{"formula": "Ca6SiGeO2", "sg": "Imm2", "xc": "PBEsol", "remark": "doubtful: it includes the strain energy of another functional's geometry", "formation energy [eV per atom]": -1.57}
{"formula": "CdFe₅O₈", "sg": "#216", "case": "external pressure of 3 GPa", "xc": "PBE", "net magnetic moment [μB per atom]": 1.00}
{"formula": "Al₂LuLaO₆", "sg": "#164", "case": "external pressure of 6 GPa", "xc": "PBEsol", "hole mass (harmonic mean over directions) [m_e]": 1.999}
{"formula": "trigonal selenium", "xc": "PET-OMat-S (machine-learned potential)", "lowest optical phonon at the zone centre (negative if imaginary) [cm⁻¹]": 83.53}
{"formula": "Hg₅Se₂Te₃", "sg": "#160", "case": "+3% biaxial strain in (001), no Poisson relaxation", "xc": "PBEsol", "energy relative to the unstrained cell [meV/atom]": 17.15, "mean in-plane stress, positive in tension [GPa]": 2.581}
{"formula": "HgAgO", "sg": "#123", "xc": "PBEsol", "lowest optical phonon at the zone centre (negative if imaginary) [cm⁻¹]": -64.26}
{"formula": "InScN₂", "sg": "#12", "case": "[001], [010] shear strain component = +2.25%", "xc": "r2SCAN", "calculated smallest direct gap [eV]": 1.871}
{"formula": "Ni₃Mn₃Ge₂", "sg": "#166", "xc": "SevenNet-l3i5 (machine-learned potential)", "volume [Å³ per atom]": 11.5}
{"formula": "wurtzite indium antimonide", "sg": "#186", "case": "+2% biaxial strain in (0001), no Poisson relaxation", "xc": "PET-OMAD-S (machine-learned potential)", "energy relative to the unstrained cell [meV/atom]": 8.654, "mean in-plane stress, positive in tension [GPa]": 1.857}
{"formula": "FeNa₄O₃", "sg": "#9", "case": "uniaxially strained by +1% along [001]", "xc": "PBEsol", "remark": "doubtful", "hole mass (harmonic mean over directions) [m_e]": 2.255}
{"formula": "Al₈YRb", "sg": "#12", "case": "+1.5% biaxial strain parallel to (010)", "xc": "LDA", "lattice constant a [Å]": 12.16, "lattice constant b [Å]": 4.294, "lattice constant c [Å]": 8.678, "density [g/cm³]": 3.071, "mean distance to the nearest neighbour [Å]": 2.732, "shortest distance from Rb to its first shell of neighbours [Å]": 3.389}
{"formula": "stishovite (silica)", "sg": "#136", "xc": "PBE0@PBE", "calculated smallest direct gap [eV]": 8.438, "expt.": "optical gap = 8.75 eV (single crystal, 290 K, optical absorption threshold)"}
{"formula": "CaMg₂PBi", "sg": "#156", "case": "+1.2% biaxial strain parallel to (11-20)", "xc": "PBEsol", "lowest optical phonon at the zone centre (negative if imaginary) [cm⁻¹]": 99.50}
{"formula": "Cr₂Cs₆O₅", "sg": "#8", "case": "uniaxially strained by +1% along [100]", "xc": "WC", "net magnetic moment [μB per atom]": 0.32}
{"formula": "InAlSc₄N₆", "sg": "#12", "case": "uniaxially strained by +1% along [010]", "xc": "PBEsol", "longest distance from N to its first shell of neighbours [Å]": 2.389, "mean transverse strain [%]": -0.206}
{"formula": "SnPbAu₂Li₄", "sg": "#160", "xc": "PBEsol", "lattice constant a [Å]": 4.604, "lattice constant c [Å]": 22.62, "density [g/cm³]": 8.970, "mean distance to the nearest neighbour [Å]": 2.775}
{"formula": "Sr2TiNbO6", "sg": "P4/mmm", "case": "+1.6% biaxial strain in the (100) plane", "xc": "PBE", "lattice constant c [Å]": 8.129, "density [g/cm³]": 5.206, "mean distance to the nearest neighbour [Å]": 2.156, "shortest distance from Ti to its first shell of neighbours [Å]": 1.986, "longest distance from Ti to its first shell of neighbours [Å]": 2.035, "strain normal to the (100) plane [%]": -0.832}
{"formula": "SnCdS₂", "sg": "#99", "xc": "rev-vdW-DF2", "volume [Å³ per atom]": 24.5}
{"formula": "Ti2PbSnO6", "sg": "R-3", "xc": "PBE", "remark": "doubtful", "mean electron effective mass [electron masses]": 2.23}
{"formula": "Zn₃Mn₂VTi₂", "sg": "#38", "case": "+1% biaxial strain parallel to (001)", "xc": "revPBE", "remark": "doubtful", "density of states within about 0.2 eV of the Fermi level [states/eV per atom]": 0.720, "spin polarisation near the Fermi level [%]": 15.27, "largest spin moment on one atom [μB]": 2.416}
{"formula": "AlNiCo", "sg": "#8", "case": "+2% biaxial strain in (001), no Poisson relaxation", "xc": "PBE", "net magnetic moment [μB per atom]": 0.29}
{"formula": "In7P6As", "sg": "R3m", "xc": "GFN1-xTB (tight binding)", "volume [Å³ per atom]": 26.8}
{"formula": "SnSiO4", "sg": "Cmmm", "xc": "PBE", "volume [Å³ per atom]": 10.3}
{"formula": "CoRe₂Si", "sg": "#216", "xc": "PBE", "lowest optical phonon at the zone centre (negative if imaginary) [cm⁻¹]": 160.8}
{"formula": "GaZn₅", "sg": "#187", "xc": "PBEsol", "lattice constant a [Å]": 2.679, "lattice constant c [Å]": 14.20, "density [g/cm³]": 7.460, "mean distance to the nearest neighbour [Å]": 2.679, "shortest distance from Zn to its first shell of neighbours [Å]": 2.679, "longest distance from Zn to its first shell of neighbours [Å]": 3.013}
{"formula": "Al₄NiPt₂Co", "sg": "#6", "xc": "MACE-MPA-0 (machine-learned potential)", "shear modulus (Hill average) [GPa]": 65.71, "Young's modulus (Hill average) [GPa]": 174.2, "Poisson's ratio (Hill average)": 0.326, "longitudinal speed of sound in a polycrystal [km/s]": 5.174, "transverse speed of sound in a polycrystal [km/s]": 2.631, "elastic Debye temperature [K]": 369.0}
{"formula": "TaZrSiGe", "sg": "#25", "case": "-1% biaxial strain parallel to (010)", "xc": "PET-OMat-S (machine-learned potential)", "volume [Å³ per atom]": 17.5}
{"formula": "shandite-type Sn₂Ni₃S₂", "sg": "#166", "case": "external pressure of 10 GPa", "xc": "PBE", "density of states within about 0.2 eV of the Fermi level [states/eV per atom]": 0.458}
{"formula": "SnSi₅C₂", "sg": "#8", "xc": "r2SCAN", "shortest distance from Si to its first shell of neighbours [Å]": 1.899, "longest distance from Si to its first shell of neighbours [Å]": 2.361}
{"formula": "RhRu₅", "sg": "#164", "case": "+1.2% biaxial strain parallel to (0001)", "xc": "r²SCAN+rVV10", "density of states within about 0.4 eV of the Fermi level [states/eV per atom]": 0.872, "energy relative to the unstrained cell [meV/atom]": 7.795, "mean in-plane stress, positive in tension [GPa]": 7.594}
{"formula": "SnAgNi₂", "sg": "#225", "xc": "PET-OMat-S (machine-learned potential)", "lowest optical phonon at the zone centre (negative if imaginary) [cm⁻¹]": 139.0}
{"formula": "PtCoIrSi₆", "sg": "#156", "case": "external pressure of 4.5 GPa", "xc": "SCAN", "density of states within about 0.2 eV of the Fermi level [states/eV per atom]": 0.224}